DFT results

GGA-PBEsol gives As5GaIn5N (Cm) (uniaxial strain ∥ [001]: +0.75%) an energy relative to the unstrained cell of 0.230 meV/atom and a uniaxial stress, positive in tension of 0.428 GPa.

rigid-ion Morse (force field) predicts that antiferrodistortive STO (biaxial ε∥ = +0.75%, (001) plane) (remark: doubtful: this method may have relaxed the cell to another structure than the given one) has a lowest optical phonon at the zone centre (negative if imaginary) of 165.7 cm⁻¹.

PBE+D3(BJ) predicts that O4VZr (P-3m1) has a density of 4.511 g/cm³, a mean distance to the nearest neighbour of 2.036 Å, a lattice constant a of 3.126 Å, a lattice constant c of 8.968 Å and a mean distance from the V site to its 6 nearest neighbours of 1.998 Å.

GGA-PBE gives C3Si2Ti (P3m1) (-4.5% (0001) biaxial strain, out-of-plane dimension fixed) (remark: doubtful) a hole mass (harmonic mean over directions) of 0.869 m_e.

GGA-PBEsol predicts that AlN3Sc2 (C2/m) has a mean distance from the Al site to its 6 nearest neighbours of 2.124 Å.

r²SCAN predicts that AgCoSbSn (Pmn21) (remark: doubtful: it includes the strain energy of another functional's geometry) has an energy of formation of 0.2 eV/atom.

mBJ gives yttrium niobate (P-4m2) a calculated band gap of 2.6 eV. Measurements on YNbO4 (C2/c) find a band gap of 4.1 eV (powder, absorption edge and luminescence excitation).

GGA-PBE predicts that AsGaIn2Sb2 (Imm2) has a volume of 32 Å³/atom.

DFT-LDA gives HfS4V (C2/m) (moments aligned ferromagnetically) a density of states within about 0.4 eV of the Fermi level of 0.567 states/eV per atom, a spin polarisation near the Fermi level of 35.87 % and a largest spin moment on one atom of 0.599 μB.

PET-OMat-S+D3(BJ) (machine-learned potential) gives KSrCO3F (P-6m2) (+1% biaxial strain in the (0001) plane) an energy relative to the unstrained cell of 1.205 meV/atom and a mean in-plane stress, positive in tension of 1.151 GPa.

HSE06@PBE predicts that AsBeLi (P4/nmm) has a calculated smallest direct gap of 1.950 eV.

r²SCAN predicts that hafnium titanate (Pc) has a calculated smallest direct gap of 3.403 eV.

GGA-PBEsol gives BaAl2ZrO6 (R32) (at 3 GPa) a lattice constant a of 5.324 Å, a lattice constant c of 13.03 Å, a density of 5.894 g/cm³, a mean distance to the nearest neighbour of 1.987 Å, a shortest distance from Al to its first shell of neighbours of 1.864 Å and a longest distance from Al to its first shell of neighbours of 2.003 Å.

MACE-MPA-0+D3(BJ) (machine-learned potential) predicts that AlHO2 (Pmmn) has a bulk modulus of 75 GPa. Experimentally, AlHO2 (Pmn21) has a bulk modulus of 152 GPa (powder, static compression).

GGA-PBEsol predicts that sinoite (disilicon dinitride oxide) (biaxial ε∥ = -4.5%, (001) plane) has a calculated band gap of 5.4 eV.

r²SCAN gives AsNb4P3 (Pmm2) (biaxial ε∥ = -1%, (001) plane) a longest distance from Nb to its first shell of neighbours of 2.613 Å and a strain normal to the (001) plane of 0.927 %.